Simulation summary

[r²SCAN] barium hafnium tin oxide (Ba3Hf2SnO9) in Cmmm, #65, at 10 GPa: a-axis length = 5.766 Å, b lattice parameter = 17.30 Å, lattice parameter c = 4.091 Å, mass density = 8.396 g/cm³, avg. NN distance rNN = 2.206 Å, ⟨dNN⟩ (Hf site, 6-fold coordination) = 2.043 Å
[MACE-MPA-0 (machine-learned potential)] indium gallium nitride (InGaN2) in R-3m, #166, at 8 GPa: cell volume per atom = 10.9 A^3/atom
[rSCAN] skutterudite LaRu4P12 (remark: doubtful): electronic density of states near the Fermi level (within about 0.4 eV) = 0.170 states/eV per atom
[rSCAN] In3Al3N4As2 in P3m1 (remark: doubtful: it includes the strain energy of another functional's geometry): E_form = -0.38 eV atom⁻¹
[PBE0@PBE] calcium strontium hafnium oxide (CaSrHf2O6) in Amm2, #38: calculated lowest direct band-gap energy E_dir = 6.824 eV
[PBE+U] EuAlF4Cl in Pmmn, #59: largest on-site spin moment = 6.740 μ_B
[GGA-PBEsol] Ge5SiN8 in Pm, #6, ε_[010] = -0.5%, uniaxial: d_max from N to its first coordination shell = 1.873 Å, ⟨ε⊥⟩ = 0.103 %
[PET-MAD-S 1.6 (machine-learned potential)] tantalum lithium sulfide (TaLiS2) in P6_3/mmc, #194 (remark: without LO-TO splitting): ω_max(Γ) = 581 cm⁻¹
[GGA-PBE] Ag2Ga in P-62m, +0.5% biaxial strain in the (0001) plane: total energy per atom referenced to zero strain = 0.368 meV/atom, mean in-plane stress (negative in compression) = 0.803 GPa
[r²SCAN] BaTi2O5 in C2/m, +1.5% biaxial strain in the (001) plane: calculated lowest direct band-gap energy E_dir = 2.740 eV
[GGA-PBEsol] Fe2Se3O9 in P6_3/m, #176 (remark: not the ground state): largest on-site spin moment = 3.930 μ_B
[GGA-PBE] IrNi3Si4 in Pm, -1% biaxial strain in the (100) plane: d_max from Ir to its first coordination shell = 2.775 Å, out-of-plane strain ε⊥ for the (100) orientation = 1.031 %
[GGA-PBEsol] V3Mn3Pb2 in Pm, on the lattice of V3Mn3Sn2: avg. NN distance rNN = 2.374 Å, ⟨dNN⟩ (Pb site, 12-fold coordination) = 2.784 Å
[GGA-PBEsol] Zr2CS MAX phase: electronic density of states near the Fermi level (within about 0.2 eV) = 0.197 states/eV per atom
[MACE-MPA-0 (machine-learned potential)] GeSiO4 in P-421m: incompressibility = 244 GPa
[GGA-PBE] lead zinc selenide (PbZnSe2) in P3m1, #156: cell volume per atom = 30.9 A^3/atom
[r²SCAN] La-Pt-Ga compound LaPt3Ga2 in P6/mmm, #191, +3% (0001) biaxial strain: out-of-plane strain ε⊥ for the (0001) orientation = -2.101 %
[PET-MAD-S 1.6 (machine-learned potential)] Hg4PbSiP4 in Amm2, #38, at 2 GPa: cell volume per atom = 22.7 A^3/atom
[MACE-MPA-0 (machine-learned potential)] scandium indium oxide (ScIn3O6) in R3, #146, ε_[0001] = -1%, uniaxial: cell volume per atom = 12.9 A^3/atom
[SevenNet-l3i5 (machine-learned potential)] Sc4O3S3 in P2/m, #10: frequency of the lowest Γ-point optical mode (negative values denote imaginary frequencies) = -177.1 cm⁻¹
[PBE+D3] lutetium fluoride (LuF3) in P-3c1, #165, ε_[0001] = +3.6%, uniaxial: CBM effective mass = 0.48 m0
[GGA-PBE] Co-Cu compound Co3Cu5 in P2/m, #10: ⟨dNN⟩ (Co site, 12-fold coordination) = 2.537 Å
[MACE-MPA-0 (machine-learned potential)] GeSi3 in Pmn2_1, #31, (001) plane strained biaxially by +1.5%, remaining dimensions unchanged (remark: without LO-TO splitting): ω_max(Γ) = 385 cm⁻¹; vs observed: Si0.75Ge0.25 (diamond-type random alloy, Fd-3m): highest zone-centre phonon = 502 cm⁻¹ (film, 300 K, Raman scattering)
[GGA-PBE] SrNaIn2 in Fm-3m, -0.8% uniaxial strain along [110]: electronic density of states near the Fermi level (within about 0.2 eV) = 0.532 states/eV per atom, avg. Fermi velocity vF = 7.888 10⁵ m/s, total energy per atom referenced to zero strain = 0.080 meV/atom, σ_uniaxial (tensile > 0) = -0.171 GPa